DFT results

Experimentally, HfO2 (phase not stated) has an electron affinity of 2.5 eV. the polar orthorhombic HfO2(010) surface in Pca2_1 (5.0 Å film) was studied in HSE06@PBE, where its EA equals 3.19 eV. the antifluorite Na2S(111) surface in Fm-3m (11.3 Å film) was studied in HSE03, where its EA equals 1.44 eV. Within r2SCAN meta-GGA, a sheet of Al2Ga2Te2SeS (remark: doubtful) is found to have an EA of 3.68 eV. Within DFT-LDA, the Hg2SeTe4Zn3(010) surface in Imm2 (6.5 Å film) is found to have an EA of 4.30 eV. the Ge5SSeTe3(010) surface in Cm (6.2 Å film) was studied in GGA-PBE, where its EA equals 4.25 eV. Within GGA-PBE, the AgLi2P(0001) surface in P6_3/mmc (7.7 Å film) is found to have an EA of 1.97 eV. Within PBE+D3, the (010) surface of GeSiN2O in Cm (7.5 Å film) is found to have an EA of 4.91 eV. Within optB88-vdW, a nanosheet of Mo2STe3 in Pmc2_1 (2 layers) (remark: doubtful) is found to have an EA of 3.74 eV. the ClMg2P(11-20) surface in P3m1 (7.9 Å film) was studied in HSE06@PBE, where its EA equals 3.20 eV. Experiment gives OZn (wurtzite, P63mc) an electron affinity of 4.35 eV. Within DFT-LDA, the OZn(110) surface in F-43m (11.3 Å film) is found to have an EA of 5.22 eV. When TeZn (F-43m) is measured, the electron affinity is 3.5 eV (300 K). the TeZn(110) surface (6.6 Å film) was studied in GGA-PBE, where its EA equals 3.56 eV. A (0001)-oriented slab of CaMg2Sb2 (about 8 Å thick, with Pb for the outermost Mg) was studied in HSE06@PBE (remark: doubtful: the step to a band edge, which was taken from another method's bands, may not hold here), where its EA equals 3.05 eV. In the lab, CdS (P63mc) shows an electron affinity of 4.5 eV. Within DFT-LDA, the zinc-blende CdS(110) surface (4.2 Å film) is found to have an EA of 4.31 eV. A neutral S-on-Se antisite in a sheet of HfSSe (under +2.4% of biaxial strain in its plane, 36-atom cell) was studied in HSE03 (remark: doubtful), where its EA equals 4.82 eV. the GeSiSn2(11-20) surface in R3m (6.4 Å film, hydrogen-capped) was studied in HSEsol, where its EA equals 3.28 eV. Measurements on the (110) surface of GaP (F-43m) find an electron affinity of 3.74 eV ((110) face, photoemission ionisation energy less the band gap). The (110) surface of zinc-blende GaP in F-43m (7.7 Å film) was studied in GGA-PBEsol, where its EA equals 4.24 eV.